With GW (G0W0@r2SCAN), we obtain for the (110) MgLiN surface [F-43m, cubic] (8.8-Å-thick slab) a theoretical Eg of 2.88 eV. When bulk MgLiN (alloy, Fm-3m) is measured, the band gap is 3.3 eV.

With DFT-HSE06, we obtain for the (110) Ga₂CuPdBa surface [P4/nmm, tetragonal] (6.5-Å-thick slab) (remark: doubtful: it includes the strain energy of another functional's geometry) a surface formation energy of 0.72 J/m².

With DFT-PBEsol, we obtain for Ni₆Sc₄SiGe [P-3m1, trigonal] a cell volume per atom of 13.6 A^3/atom.

Calculations on the (101) MnZr₅Sb₂ surface [I4/mcm, tetragonal] (12.2-Å-thick slab) with DFT-r2SCAN (remark: doubtful: it includes the strain energy of another functional's geometry) yield a surface formation energy of 1.69 J/m².

With DFT-HSE06, we obtain for the neutral V_{Pt} defect in PtPdCaGe₂ [I-4m2, tetragonal] (periodic cell with 25 atoms) a DOS within ~0.4 eV of EF of 0.392 states/eV per atom.

Calculations on Lu substituting for Au in A15 Ta3Au [Pm-3n] (1 in 8) with HSE12 yield a DOS within ~0.4 eV of EF of 0.691 states/eV per atom.

With r2SCAN+rVV10, we obtain for a neutral Ag-on-Fe antisite in AgCuFe2O4 [P-6m2] (32-atom cell) (remark: doubtful: a missing or small moment may come from starting with too little spin, or none) a theoretical HOMO-LUMO energy gap ΔEHL of 0.000 eV.

Calculations on the (010) surface of La3Ag2Ga4 [C2/m] (9.2 Å film) with DFT-r2SCAN yield a vacuum work function of 3.43 eV.

Calculations on the (100) surface of HfVGa [P4/nmm] (9.2 Å film) with DFT-PBEsol yield a DOS within ~0.2 eV of EF of 1.078 states/eV per atom.

Calculations on Ga₄P₂SbAs [Pm, monoclinic] with DFT-r2SCAN yield an E_f of -0.38 eV per atom.

Calculations on a (10-11) film of Ba2Sr7 (about 10 Å thick ({811} on the underlying cubic axes), with Eu for the outermost Sr) with DFT-PBEsol yield an average distance from each atom to its closest neighbor of 3.974 Å, a thickness between the outermost atoms of 9.450 Å and a substituent–host NN distance in the slab of 3.787 Å.

With DFT-PBEsol, we obtain for a thin film exposing the (10-10) face of Zr₃O (approximately 8 Å thick, with N on the outermost O sites) a DOS within ~0.2 eV of EF of 0.862 states/eV per atom.

Calculations on La substituting for Ac in AcHO2 [P21] (1 in 8) with HISS (remark: doubtful: the cell isn't fully relaxed) yield a theoretical maximum bandgap in the neighbourhood of the Fermi energy of 5.844 eV and a theoretical HOMO-LUMO energy gap ΔEHL of 5.844 eV.

Calculations on the Ag_{Ru} defect in Ru₂MoTi₃ [P4/mmm, tetragonal] (sublattice concentration 1/8) with PET-OMat-S (machine-learned potential) yield a substitutional energy of 1.79 eV.

With DFT-r2SCAN, we obtain for a thin film exposing the (110) face of VCo (thickness t ≈ 10 Å) a DOS within ~0.2 eV of EF of 0.907 states/eV per atom, a spin polarization near EF of 55.93 % and a largest local spin magnetic moment μ_spin of 1.470 μB.

Calculations on the (010) HgMgS₂ surface [Cm, monoclinic] (9.4-Å-thick slab) with mTASK (remark: doubtful: the cell's symmetry or starting geometry may have kept it from a lower structure) yield a theoretical Eg (direct) of 2.431 eV.

With HISS, we obtain for a (010) film of La2C2O (about 9 Å thick (on the ordered crystal's own axes), with N for the outermost C) a theoretical Eg of 0.00 eV.

Calculations on the (101) TiMg surface [P4/nmm, tetragonal] (8.2-Å-thick slab) with DFT-HSE06 yield a vacuum work function of 3.65 eV.

Calculations on P substituting for As in Sr2Mn3As2O2 [C2/m] (1 in 8) with DFT-HSE06 (remark: doubtful: the cell isn't fully relaxed) yield a DOS within ~0.4 eV of EF of 0.122 states/eV per atom, a spin polarization near EF of -30.27 %, a net spin magnetic moment per cell of 58.86 μB and a largest local spin magnetic moment μ_spin of 4.527 μB.

With MS0, we obtain for Mo substituting for Al in CuAlTe2 [I-42d] (1 in 8) a net spin magnetic moment per cell of 1 μB and a largest local spin magnetic moment μ_spin of 0.804 μB.

Calculations on the (100) surface of Ba2SbSnP [P21/m] (22.1 Å film) with DFT-PBEsol yield an ionization energy of 2.89 eV.

With optB88-vdW, we obtain for a neutral H interstitial in SrMg2Rh2 [I4/mmm] (25-atom cell) a DOS within ~0.4 eV of EF of 0.422 states/eV per atom.

Calculations on the Cl_{Se} defect in SnAuScS₂Se [Cmcm, orthorhombic] (sublattice concentration 1/6) with DFT-r2SCAN yield a lattice constant a of 3.856 Å, a unit-cell parameter b of 14.32 Å, a unit-cell parameter c of 10.16 Å, an average nearest-neighbor distance at the 4-coordinate dopant site of 2.829 Å and a change in cell volume per atom of -0.640 %.

With DFT-HSE06, we obtain for the Bi_{Si} defect in Pt₃Si [C2/m, monoclinic] (sublattice concentration 1/8) a DOS within ~0.4 eV of EF of 0.216 states/eV per atom.

With EV93, we obtain for the (010) surface of Cu5Sb [C2/m] (3.7 Å film) a vacuum work function of 3.67 eV.

With DD-r2SCANH, we obtain for gurimite (V₂Ba₃O₈) a theoretical maximum bandgap in the neighbourhood of the Fermi energy of 6.671 eV and a theoretical HOMO-LUMO energy gap ΔEHL of 6.671 eV. Measurements on it find a band gap of 3.57 eV (powder, UV-vis diffuse reflectance).

Calculations on the (100) Ni₃Pt surface [I4/mmm, tetragonal] (3.6-Å-thick slab) with optB88-vdW yield a magnetic moment per atom of 0.65 μ_B/atom.

Calculations on a two-dimensional crystal of Sn₄VSe₁₀ [C2/m, monoclinic] (1L nanosheet) with HSE03 yield a largest local spin magnetic moment μ_spin of 1.733 μB.

With PET-OMAD-S (machine-learned potential), we obtain for SnAl₇Ag₈ [R-3m, rhombohedral] (intermediate defect pair) a defect–defect interaction energy (negative if attractive) of -0.127 eV.

With DFT-PBEsol, we obtain for Li2CuTaTe4 [P-42m] an arithmetic mean of the Voigt and Reuss shear moduli of 5.10 GPa, a Young's modulus (Voigt–Reuss–Hill average) of 13.39 GPa, a c11 of 23.72 GPa, a c12 of 1.78 GPa, a c13 of 4.48 GPa and a c33 of 42.89 GPa.

Calculations on the (010) Au₂RbCs surface [Amm2, orthorhombic] (12.3-Å-thick slab) with N12 yield a conduction band minimum below the vacuum level of 2.08 eV.

Calculations on the (100) surface of YNiCu [Pmma] (10.0 Å film) with DFT-HSE06 (remark: doubtful: it includes the strain energy of another functional's geometry) yield a surface formation energy of 1.35 J/m².